Simulation summary

tetragonal HfZrTi₂O₈ (space group I-4), cell parameters taken from HfZrGe₂O₈ / DFT (PBE) / static dielectric constant κ 31.1
hexagonal lithium nitride (Li₃N) (space group P6/mmm), +2% (0001) biaxial strain / DFT (PBE) (remark: doubtful) / static dielectric constant κ 11.9 [measured: unstrained Li3N (P6/mmm): static permittivity 10.5 (in the basal plane, infrared reflectivity)]
tetragonal Ba₃ZrSn₂O₉ (space group P4/mmm) / DFT (PBE) / static dielectric constant κ 32.0
fluorite calcium fluoride, [001] axis strained uniaxially by +2% / DFT (PBEsol) / static dielectric constant κ 8.1 [measured: unstrained CaF2 (fluorite, Fm-3m): static permittivity 6.8 (298 K, colourless)]
K2SiF6 (space group Fm-3m), -0.5% biaxial strain in the (111) plane / DFT-LDA / static dielectric constant κ 4.8
monoclinic SnGe₂Si₃N₈ (space group Pm), P = 5 GPa / DFT (r2SCAN) / static dielectric constant κ 9.7
ZnTe (space group F-43m), -0.8% uniaxial strain along [001] / DFT (PBE) (remark: doubtful) / static dielectric constant κ 12.0 [measured: unstrained ZnTe (F-43m): static permittivity 10.1]
wurtzite AlN (space group P63mc), on the lattice of GaN / DFT (PBEsol) / static dielectric constant κ 9.6 [measured: unstrained AlN (P63mc): static permittivity 9.1 (zero frequency)]
cubic GeC₇ (space group P-43m) / DFT (PBE) / static dielectric constant κ 7.2
rock-salt sodium hydride, -1.5% (001) biaxial strain / DFT (PBEsol) / static dielectric constant κ 9.3
monoclinic CdHgBr₄ (space group C2/m) / PBE+D3(BJ) / static dielectric constant κ 9.8
3C-silicon carbide (space group F-43m) / DFT (PBE) / static dielectric constant κ 10.4 [measured: static permittivity 10 (3C)]
monoclinic MgH₄O₂Cl₂ (space group C2/m), +2.25% [001]/[010] shear strain / DFT (PBE) / static dielectric constant κ 5.4
rhombohedral K₄CdP₂ (space group R-3m) / DFT-LDA (remark: doubtful) / static dielectric constant κ 8.1
βII-lithium orthovanadate, [010] axis strained uniaxially by +0.8% / DFT (PBE) / static dielectric constant κ 7.0 [measured: unstrained Li3VO4 (Pmn21): static permittivity 6.65 (powder, microwave dielectric measurement)]
hexagonal lanthanum iodide (LaI₃) (space group P6₃/m) / DFT (PBE) / static dielectric constant κ 11.2
hexagonal NaSr₂AsI₂ (space group P-6m2) / DFT (PBEsol) (remark: doubtful) / static dielectric constant κ 11.6
rhombohedral NaLiClBr (space group R3m), [0001] axis strained uniaxially by -1.5% / DFT (PBE) / static dielectric constant κ 12.2
tetragonal BaTiO3 (space group P4mm), -3.6% biaxial strain in the (001) plane, other dimensions held / DFT (PBE) / static dielectric constant κ 46.2 [measured: unstrained BaTiO3 (P4mm): static permittivity 1700 (ceramic, 298 K)]
trigonal Al₃P₂Sb (space group P3m1) / DFT (PBE) (remark: doubtful) / static dielectric constant κ 11.7
rhombohedral SrCaO₂ (space group R-3m) / DFT-LDA / static dielectric constant κ 16.6
copper(I) bromide-IV (space group P4/nmm), +2.25% (001) biaxial strain / PBE+D3(BJ) (remark: doubtful: the cell may not be fully relaxed) / static dielectric constant κ 10.9 [measured: unstrained CuBr (zincblende, F-43m): static permittivity 8 (at 3 MHz)]
rhombohedral ScGa₂AlSe₆ (space group R3) / DFT (PBEsol) (remark: doubtful) / static dielectric constant κ 29.8
NaLi2F3 (space group Immm), at 4.5 GPa / DFT (PBEsol) / static dielectric constant κ 32.8
Ga2S3 (space group Imm2), at 2 GPa / DFT-LDA / static dielectric constant κ 10.2 [measured: Ga2S3 (γ, F-43m) at ambient pressure: static permittivity 7.5 (298 K, infrared reflectivity)]
matlockite-type SrFCl, +2.4% (001) biaxial strain / DFT (PBEsol) / static dielectric constant κ 9.6 [measured: unstrained SrFCl (P4/nmm): static permittivity 7 (along c)]
rock-salt strontium telluride (space group Fm-3m), [111] axis strained uniaxially by +2% / DFT (PBE) / static dielectric constant κ 12.1
tetragonal Sr₂TiZrO₆ (space group I4/m) / DFT (PBEsol) / static dielectric constant κ 74.0
alpha-PbO2-type tin dioxide, +2% biaxial strain in (010), no Poisson relaxation / DFT (PBEsol) (remark: doubtful) / static dielectric constant κ 13.6 [measured: unstrained SnO2 (cassiterite, P42/mnm): static permittivity 14 (natural mineral, dielectric-liquid separation method)]
orthorhombic Ca₃AsSb (space group Pmm2) / DFT (PBE) (remark: doubtful) / static dielectric constant κ 11.3
tetragonal CsRbMgSe₂ (space group P-4m2) / DFT (PBEsol) / static dielectric constant κ 9.2
cubic cesium chloride (CsCl) (space group Pm-3m), -1.5% (110) biaxial strain / DFT (PBE) / static dielectric constant κ 9.5 [measured: unstrained CsCl (Pm-3m): static permittivity 6.95]